Simulation summary

## WNbTe4 (space group Cm)
DFT (LDA) results
remark: doubtful: it includes the strain energy of another functional's geometry
E_form: -0.27 eV/atom

## orthorhombic calcium manganite
LAK results
remark: not the ground state; doubtful: it includes the strain energy of another functional's geometry
E_form: -2.62 eV/atom
expt.: formation enthalpy -1238 kJ/mol (powder)

## MgCdSSe (space group R3m)
DFT-PBE results
E_form: -0.98 eV/atom

## Cd2Mg2SSeTe2 (space group Pmm2)
DFT (LDA) results
E_form: -0.74 eV/atom

## Al2Co3Ti (space group Pmma)
DFT-r2SCAN results
remark: doubtful: it includes the strain energy of another functional's geometry
E_form: -0.53 eV/atom

## BaBiO2Cl (space group Cmcm)
revPBE results
E_form: -1.97 eV/atom

## NbV2B2C (space group P-3m1)
MACE-MPA-0 (machine-learned potential) results
E_form: -0.45 eV/atom

## B20 CoSi (space group P213)
DFT-PBEsol results
E_form: -0.71 eV/atom
expt.: formation enthalpy -24 kcal/mol (FeSi type)

## AlGa2N3 (space group Imm2)
DFT-PBE results
remark: doubtful: it includes the strain energy of another functional's geometry
E_form: -0.76 eV/atom

## SnRuSrBaO6 (space group I-4)
MACE-MPA-0 (machine-learned potential) results
E_form: -2.07 eV/atom

## ZrHf2CN2 (space group I4mm)
DFT-r2SCAN results
E_form: -1.76 eV/atom

## HfSnO3 (space group R-3)
LAK results
remark: doubtful: it includes the strain energy of another functional's geometry
E_form: -2.87 eV/atom

## Ga4C3 (space group R-3m)
DFT-PBEsol results
E_form: 0.50 eV/atom

## W4RbCsO12 (space group F-43m)
DFT (LDA) results
E_form: -2.50 eV/atom

## SnLaLiP2 (space group Pmmm)
PET-OMAD-S (machine-learned potential) results
E_form: -0.74 eV/atom

## Sn2Hf2S5O3 (space group Cm)
TPSS results
remark: doubtful: it includes the strain energy of another functional's geometry
E_form: -1.42 eV/atom

## YLu3O6 (space group R3)
MACE-MPA-0+D3(BJ) (machine-learned potential) results
E_form: -3.88 eV/atom

## Ru3Cu (space group Pm-3m)
DFT-PBEsol results
E_form: 0.39 eV/atom

## BiRu3Hf3As2 (space group P3)
DFT-PBEsol results
E_form: -0.56 eV/atom

## MoNaSO (space group R3m)
AM05 results
remark: doubtful: it includes the strain energy of another functional's geometry
E_form: -1.15 eV/atom

## Nb2TaNaK2O9 (space group Pm)
MACE-MPA-0+D3(BJ) (machine-learned potential) results
E_form: -2.71 eV/atom

## La2OS2 (space group P2_1/c)
DFT-PBEsol results
E_form: -2.75 eV/atom

## CoMnB2 (space group Pmc2_1)
DFT-r2SCAN results
remark: doubtful: it includes the strain energy of another functional's geometry
E_form: -0.32 eV/atom

## rhombohedral AlBiO3 (space group R3c)
DFT-PBEsol results
E_form: -2.21 eV/atom

## K2TiF6 (potassium fluorotitanate) (space group P-3m1)
DFT-PBE results
E_form: -3.25 eV/atom

## Hf3As2 (space group C2/m)
DFT-PBE results
remark: doubtful: it includes the strain energy of another functional's geometry
E_form: -0.82 eV/atom

## GaAl3Sb4 (space group P3m1)
DFT (LDA) results
remark: doubtful: it includes the strain energy of another functional's geometry
E_form: -0.13 eV/atom

## TiNbW2Al12 (space group I4/mmm)
DFT (LDA) results
remark: doubtful: it includes the strain energy of another functional's geometry
E_form: -0.29 eV/atom

## Ag3Au (space group R-3m)
DFT-PBEsol results
E_form: -0.02 eV/atom

## HgSO4 (mercuric sulfate) (space group Pmn2_1), 2D sheet, layer number N = 1
SevenNet-0+D3(BJ) (machine-learned potential) results
E_form: -1.04 eV/atom

## CdAu (space group R-3m)
PET-OMat-S (machine-learned potential) results
E_form: -0.10 eV/atom
expt.: CdAu (phase not stated): formation enthalpy -9.28 kcal/mol, or -0.201 eV/atom (298.15 K)

## Mg2Ag3LiC4O12 (space group P1)
DFT-PBE results
remark: doubtful: it includes the strain energy of another functional's geometry
E_form: -1.46 eV/atom